Calculated properties

Q: What does GGA-PBEsol give for CaGa2ZrO6 (space group R32)?
A: The calculated lowest direct band-gap energy E_dir is 3.470 eV.

Task: estimate the HSE06@PBE result for InNbC2 (space group P63mc, #186) ((11-20) biaxial strain, ε = +2.4%).
Answer: calculated lowest direct band-gap energy E_dir 1.665 eV

Q: What does GGA-PBEsol give for ordered Ga0.5Al0.5N (space group R3m, #160) (-0.75% [11-20] uniaxial strain)?
A: The calculated lowest direct band-gap energy E_dir is 2.648 eV.

Q: What does GGA-PBE give for Ga2Al3P5 (space group I-4m2) (at 4.5 GPa)?
A: The calculated lowest direct band-gap energy E_dir is 1.538 eV.

Task: estimate the r²SCAN result for K3SbCl6 (space group Fm-3m, #225).
Answer: calculated lowest direct band-gap energy E_dir 3.683 eV

In the lab, LiCl (Fm-3m) shows a band gap of 9.4 eV (NaCl structure).
Task: estimate the GW (G0W0@PBE) result for rock-salt LiCl (space group Fm-3m).
Answer: calculated lowest direct band-gap energy E_dir 9.115 eV

Task: estimate the TPSS result for InAlSb2 (space group P-4m2) (-1.5% biaxial strain in the (001) plane).
Answer: calculated lowest direct band-gap energy E_dir 0.608 eV

In experiments on Zr0.5Ti0.5O2 (alloy, Pbcn), the band gap is 3.65 eV (diffuse reflectance at room temperature).
Task: estimate the HSE06 result for ordered Zr0.5Ti0.5O2 (space group Cmmm, #65).
Answer: calculated lowest direct band-gap energy E_dir 3.718 eV